Computed values

* SbI3Br2Cl6 (P-1), at 6 GPa: DFT-LDA atomic volume 23 A^3/atom
* ScZrSnC (P-3m1): HSEsol atomic volume 18 A^3/atom
* BaKSb (P6_3/mmc): r²SCAN atomic volume 39 A^3/atom
* Mo2VTa3 (P4/mmm): GGA-PBEsol atomic volume 16 A^3/atom
* gallium monoxide (Imm2): r2SCAN+D3(BJ)-ATM atomic volume 15 A^3/atom
* rutile niobium dioxide (P4_2/mnm), at p = 2.5 GPa: SevenNet-0 (machine-learned potential) atomic volume 12 A^3/atom; vs experimental value: NbO2 (I41/a) at ambient pressure: volume = 11.72 Å³/atom (diffraction)
* Sn2Ba4SeS7 (P1): PET-OMat-S (machine-learned potential) atomic volume 32 A^3/atom
* Ga2Ti6C (P4/mmm), +2% [001] uniaxial strain: DFT-LDA atomic volume 14 A^3/atom
* Zn5Se3Te2 (C2/m): PET-OMAD-S (machine-learned potential) atomic volume 20 A^3/atom
* Li6S2Se (I4/mmm): HSE atomic volume 16 A^3/atom
* rutile tin dioxide, +2.4% (110) biaxial strain: PBEsol+D3 atomic volume 12 A^3/atom; vs experimental value: unstrained SnO2 (P42/mnm): volume = 11.97 Å³/atom (diffraction)
* hcp silver, -1% (11-20) biaxial strain: PET-OMat-S (machine-learned potential) atomic volume 18 A^3/atom; vs experimental value: unstrained Ag (P63/mmc): volume = 17.81 Å³/atom (diffraction)
* Mo2Nb3 (I4/mmm): r2SCAN+D3(BJ) atomic volume 17 A^3/atom
* W5Nb3 (Im-3m): OFR2 atomic volume 16 A^3/atom
* Ba4SbICl4 (Cm), +0.5% [010] uniaxial strain: GGA-PBEsol atomic volume 37 A^3/atom
* Rh2Al3 (I4/mmm): mBEEF atomic volume 14 A^3/atom
* V2LaSi2C (P4/mmm): OFR2 atomic volume 15 A^3/atom
* InPt2Mg (Cmcm): r2SCAN+D3(BJ)+SOC atomic volume 16 A^3/atom
* FeMn2CrSc2 (C2/m): r²SCAN (remark: doubtful) atomic volume 16 A^3/atom
* potassium hexafluorotantalate (P4_2/mcm): GGA-PBEsol atomic volume 17 A^3/atom
* AlZn2Cd3 (Cmmm): SG4 atomic volume 19 A^3/atom
* HfYB4 (P6/mmm): r2SCAN+rVV10 atomic volume 11 A^3/atom
* Zn4SSeTe2 (Cm), -1.5% [010] uniaxial strain: Stillinger-Weber (force field) atomic volume 25 A^3/atom
* lead diselenide (P4_2/mnm): vdW-DF3-opt2 atomic volume 31 A^3/atom
* In3AuTi4 (P4/mmm): SevenNet-l3i5 (machine-learned potential) atomic volume 19 A^3/atom
* wurtzite AlP (P63mc), -0.8% biaxial strain in the (0001) plane: GFN1-xTB (tight binding) atomic volume 21 A^3/atom
* PdRh2LaB (P4/mmm): GGA-PBEsol atomic volume 15 A^3/atom
* Mn2OsSi (Pmmm), +1.2% biaxial strain in the (100) plane: r²SCAN (remark: doubtful) atomic volume 13 A^3/atom
* Ba4TeO3 (Pm-3m): PET-MAD-S 1.6 (machine-learned potential) atomic volume 29 A^3/atom
* calcium magnesium oxide (Pmmn), +1.6% (001) biaxial strain: rigid-ion Morse (force field) atomic volume 12 A^3/atom
* Bi4O7 (P-1), -2% (001) biaxial strain: MACE-MPA-0 (machine-learned potential) atomic volume 16 A^3/atom; vs experimental value: unstrained Bi4O7 (P-1): volume = 15.47 Å³/atom (diffraction)
* ZnLaSbN (R3m): HSE atomic volume 23 A^3/atom